Simulation summary

With SevenNet-l3i5 (machine-learned potential), we obtain for BaTa2O6 in P-31m (+3% biaxial strain in the (11-20) plane) a total energy per atom referenced to zero strain of 11.76 meV atom⁻¹ and a mean in-plane stress (negative in compression) of 3.783 GPa.
With optB88-vdW, we obtain for LaZnAl2Ge in Fmm2 an average volume per atom of 20.6 Å³ per atom.
Calculations on Nb2MoAl9 in Fmmm with r2SCAN yield a Mo–neighbour distance averaged over the 12 closest atoms of 2.797 angstrom.
Calculations on PbS in P21/m (at 6 GPa) with DD-RSH-CAM yield a calculated energy band gap of 0.58 eV. As measured, PbS (Fm-3m) at ambient pressure has a band gap of 0.4 eV (bulk).
Calculations on InGa2AlSbP3 in Pm with GFN1-xTB (tight binding) yield an incompressibility of 69 GPa.
Calculations on zinc metatitanate in Cmc2_1 with PET-MAD-S 1.6 (machine-learned potential) yield an average volume per atom of 10.5 Å³ per atom.
With HSE06, we obtain for BAl3N2P2 in P3m1 a calculated energy band gap of 0.00 eV.
With r²SCAN+rVV10, we obtain for Ba2MnTeO6 in Fm-3m (+1.5% biaxial strain in the (001) plane) (remark: not the ground state) a net spin moment of 0.50 μB/atom.
With r²SCAN-L, we obtain for LiCdSeI in R3m an average volume per atom of 30.4 Å³ per atom.
With LDA, we obtain for ordered Zr0.5Ti0.5Fe in P4/mmm (remark: doubtful) an average v_F of 2.341 10⁵ m/s.
With r2SCAN, we obtain for Ba2ZnH6 in P-3m1 a lowest Γ-point phonon frequency excluding acoustic modes (imaginary reported as negative) of 97.23 cm^-1, an ε_∞ (isotropic average) of 5.255, a long-wavelength index of refraction (isotropic average) of 2.292 and a double refraction (n_e − n_o) of -0.081.
With WC, we obtain for MoAl5 in Amm2 an average volume per atom of 15.5 Å³ per atom. Experiment gives MoAl5 (R-3c) a volume of 15.47 Å³/atom (diffraction).
Calculations on HfZrAsN in R3m with HSE06 yield a calculated energy band gap of 0.00 eV.
With PET-OMat-S (machine-learned potential), we obtain for In4GaAs2P3 in R3m an average volume per atom of 26.6 Å³ per atom.
Calculations on hafnium germanate in I4_1/amd with r²SCAN+D3(BJ)-ATM yield an average volume per atom of 11.6 Å³ per atom. In experiments on HfGeO4 (I41/a), the volume is 10.34 Å³/atom (diffraction).
With SOGGA, we obtain for K2SnHfSe4 in P2/m (+3.38% shear strain between [100] and [010]) (remark: without LO-TO splitting) a highest Γ-point phonon frequency of 183 cm^-1.